Simulation summary

Formula  Symmetry  System  Theory  Remark  Result  measured
Sb2 Se2 Te1  -  Si<sub>Sb</sub> center (next to 6 Se) in a sheet, -1.6% in-plane biaxial strain, 7.14% Si doping  PW91  doubtful  theoretical maximum gap around the Fermi energy 0.379 eV  -
rhombohedral F4 K1 Y1  R-3m, #166  Sr<sub>K</sub> center, 1-in-4 replacement  MS2  -  theoretical maximum gap around the Fermi energy 6.999 eV; theoretical energy of the lowest unoccupied state relative to the highest occupied state 0.000 eV  -
trigonal ordered W<sub>0.5</sub>Mo<sub>0.5</sub>STe  P3m1, #156  P<sub>Te</sub> center (next to 3 Mo), 1-in-8 replacement  optB88-vdW  -  theoretical maximum gap around the Fermi energy 0.472 eV; theoretical energy of the lowest unoccupied state relative to the highest occupied state 0.000 eV  -
InGa3O6  R3  Si substituting for Ga (site 2 of 3), 1 in 12  DFT (PBE)  -  theoretical maximum gap around the Fermi energy 2.245 eV; theoretical energy of the lowest unoccupied state relative to the highest occupied state 0.000 eV  (In0.25Ga0.75)2O3 (alloy): band gap = 4.55 eV (film)
ZrC  P63mc  Sn substituting for Zr (site 1 of 3), 1 in 18  DFT (PBEsol)  -  theoretical maximum gap around the Fermi energy 0.608 eV; theoretical energy of the lowest unoccupied state relative to the highest occupied state 0.608 eV  -
monoclinic H4 N2 Se1 Zn1  P2<sub>1</sub>, #4  neutral N<sub>Se</sub> center, 32 atoms per supercell  PBE0  doubtful  theoretical maximum gap around the Fermi energy 2.403 eV  -
trigonal ordered Ga<sub>0.5</sub>Al<sub>0.5</sub>N  P3m1, #156  neutral V<sub>Ga</sub> center, 36 atoms per supercell  PBE0@PBE  -  theoretical maximum gap around the Fermi energy 1.831 eV; theoretical energy of the lowest unoccupied state relative to the highest occupied state 1.198 eV; net spin magnetic moment per cell 3 μ_B; maximum local spin moment 0.230 μ_B  -
rhombohedral ordered Ga<sub>0.5</sub>Al<sub>1.5</sub>O<sub>3</sub>  R3, #146  Sn<sub>Al</sub> center (site 2 of 3), x_Sn = 16.7%  r2SCAN0  -  theoretical maximum gap around the Fermi energy 3.304 eV; theoretical energy of the lowest unoccupied state relative to the highest occupied state 1.244 eV; maximum local spin moment 0.371 μ_B  Ga0.5Al1.5O3 (alloy, R-3c): band gap = 7.88 eV (film, XPS energy-loss onset)
orthorhombic Al2 As1 Ga1 P2  Imm2, #44  neutral O<sub>i</sub> center, 30 atoms per supercell  HSE06@PBE  -  theoretical maximum gap around the Fermi energy 2.228 eV; theoretical energy of the lowest unoccupied state relative to the highest occupied state 2.228 eV  -
ZrO2  P42/nmc  F substituting for O, 1 in 16  DFT-LDA  -  theoretical maximum gap around the Fermi energy 3.889 eV; theoretical energy of the lowest unoccupied state relative to the highest occupied state 0.000 eV  undoped ZrO2 (tetragonal, P42/nmc): band gap = 5.8 eV
monoclinic ordered Ga<sub>0.4</sub>Al<sub>0.6</sub>As  Cm, #8  Pb<sub>Ga</sub> center (site 2 of 2), 1-in-6 replacement  DFT (r2SCAN)  -  theoretical maximum gap around the Fermi energy 0.775 eV; theoretical energy of the lowest unoccupied state relative to the highest occupied state 0.000 eV  -
beta-Ga<sub>2</sub>O<sub>3</sub>  C2/m, #12  N<sub>O</sub> center (site 3 of 3), x_N = 16.7%  HSE06@PBE  doubtful  theoretical maximum gap around the Fermi energy 1.835 eV  undoped Ga2O3 (β, C2/m): band gap = 4.6 eV
trigonal As3 B1 Ga2  P3m1, #156  neutral B<sub>i</sub> center, 24 atoms per supercell  DFT-LDA  -  theoretical maximum gap around the Fermi energy 0.287 eV; theoretical energy of the lowest unoccupied state relative to the highest occupied state 0.000 eV  -
orthorhombic Cd1 Ga1 In1 O4  Imma, #74  neutral V<sub>In</sub> center, 28 atoms per supercell  PBE+D3(BJ)  -  theoretical maximum gap around the Fermi energy 0.808 eV; theoretical energy of the lowest unoccupied state relative to the highest occupied state 0.000 eV  -
hexagonal As2 O9 Si3  P6<sub>3</sub>/m, #176  -  HSE06@PBE  -  theoretical maximum gap around the Fermi energy 6.351 eV; theoretical energy of the lowest unoccupied state relative to the highest occupied state 6.351 eV  -
trigonal Cl6 Cs5 Rb1  P-3m1, #164  -  hybrid DFT (HSE06)  -  theoretical maximum gap around the Fermi energy 6.308 eV; theoretical energy of the lowest unoccupied state relative to the highest occupied state 6.308 eV  -
monoclinic Y<sub>2</sub>O<sub>3</sub>  C2/m, #12  neutral V<sub>Y</sub> center (site 2 of 3), 30 atoms per supercell  HSEsol  -  theoretical maximum gap around the Fermi energy 3.667 eV; theoretical energy of the lowest unoccupied state relative to the highest occupied state 0.219 eV; net spin magnetic moment per cell 3 μ_B; maximum local spin moment 0.802 μ_B  undoped Y2O3 (cubic, Ia-3): band gap = 5.6 eV
TiO2  P3121  P substituting for O, 1 in 18  HSEsol  -  theoretical maximum gap around the Fermi energy 2.031 eV; theoretical energy of the lowest unoccupied state relative to the highest occupied state 2.031 eV; net spin magnetic moment per cell 1 μ_B; maximum local spin moment 0.405 μ_B  undoped TiO2 (anatase, I41/amd): band gap = 3.23 eV
Sn2GeSiO8  Cmm2  neutral O vacancy (site 1 of 4), 24-atom cell  HSE06@PBE  -  theoretical maximum gap around the Fermi energy 3.228 eV; theoretical energy of the lowest unoccupied state relative to the highest occupied state 3.228 eV  -
rhombohedral Os1 Si1  R3, #146  neutral Si<sub>Os</sub> center (13-fold site), biaxial ε<sub>∥</sub> = +1% on (111), 32 atoms/cell  DFT (PBEsol)  doubtful: the moment doesn't fit the electron count, so bands are partly filled on this k-mesh  theoretical maximum gap around the Fermi energy 0.234 eV; theoretical energy of the lowest unoccupied state relative to the highest occupied state 0.000 eV  undoped Os1 Si1 (cubic FeSi type, P213): band gap = 0.34 eV (300 K)
tetragonal Al1 Cu1 N4 Si2  I-4, #82  -  PBE0  -  theoretical maximum gap around the Fermi energy 4.336 eV; theoretical energy of the lowest unoccupied state relative to the highest occupied state 4.336 eV  -
rhombohedral Ga1 In1 O4 Zn1  R3m, #160  Al<sub>Zn</sub> center, 1-in-4 replacement  DFT (PBEsol)  -  theoretical maximum gap around the Fermi energy 1.319 eV; theoretical energy of the lowest unoccupied state relative to the highest occupied state 0.000 eV  undoped Ga1 In1 O4 Zn1 (R-3m): band gap = 3.27 eV (powder, optical gap)
orthorhombic ordered PbZr<sub>0.5</sub>Ti<sub>0.5</sub>O<sub>3</sub>  Pmm2, #25  neutral V<sub>O</sub> center (next to 1 Zr), 30 atoms per supercell  PBEsol+U  -  theoretical maximum gap around the Fermi energy 1.621 eV; theoretical energy of the lowest unoccupied state relative to the highest occupied state 0.673 eV  -
Bi1 I1 Te1  -  Si<sub>Bi</sub> center in a sheet, +0.75% in-plane biaxial strain, 8.33% Si doping  hybrid DFT (HSE06)  doubtful  theoretical maximum gap around the Fermi energy 0.916 eV  -
GaAlSbAs  R3m  neutral Al interstitial, 28-atom cell  mBJ  -  theoretical maximum gap around the Fermi energy 0.985 eV; theoretical energy of the lowest unoccupied state relative to the highest occupied state 0.000 eV  -
triclinic Se5 Te4  P1, #1  I<sub>Te</sub> center (site 4 of 4), x_I = 6.25%  PBE+D4  -  theoretical maximum gap around the Fermi energy 0.222 eV; theoretical energy of the lowest unoccupied state relative to the highest occupied state 0.000 eV  -
demicheleite-(Br) (BiSBr)  -  Cd<sub>Bi</sub> center, 1-in-8 replacement  PBE+D3(BJ)  -  theoretical maximum gap around the Fermi energy 1.537 eV; theoretical energy of the lowest unoccupied state relative to the highest occupied state 0.018 eV  undoped BiSBr (SbSI type, Pnma): band gap = 1.88 eV
trigonal Al2 As3 In1  P3m1, #156  -1% biaxial strain in the (0001) plane ({111} of the parent cubic lattice)  hybrid DFT (HSE06)  -  theoretical maximum gap around the Fermi energy 1.723 eV; theoretical energy of the lowest unoccupied state relative to the highest occupied state 1.723 eV  -
rhombohedral ordered K<sub>1.5</sub>Li<sub>1.5</sub>P<sub>0.5</sub>As<sub>0.5</sub>  R3m, #160  Te<sub>As</sub> center, 1-in-4 replacement  DFT (PBE)  -  theoretical maximum gap around the Fermi energy 1.003 eV; theoretical energy of the lowest unoccupied state relative to the highest occupied state 0.000 eV  -
monoclinic Ge1 N4 Si2  P2<sub>1</sub>/m, #11  -  DFT-LDA  -  theoretical maximum gap around the Fermi energy 3.593 eV; theoretical energy of the lowest unoccupied state relative to the highest occupied state 3.593 eV  -
rhombohedral ordered In<sub>0.6</sub>Ga<sub>0.2</sub>Al<sub>0.2</sub>P  R3m, #160  Hg<sub>Ga</sub> center, 1-in-4 replacement  DFT (PBEsol)  -  theoretical maximum gap around the Fermi energy 0.808 eV; theoretical energy of the lowest unoccupied state relative to the highest occupied state 0.000 eV  -
rhombohedral ordered AlP<sub>0.5</sub>As<sub>0.5</sub>  R3m, #160  N<sub>P</sub> center, 1-in-7 replacement  HSE06@PBE  -  theoretical maximum gap around the Fermi energy 1.817 eV; theoretical energy of the lowest unoccupied state relative to the highest occupied state 1.817 eV  -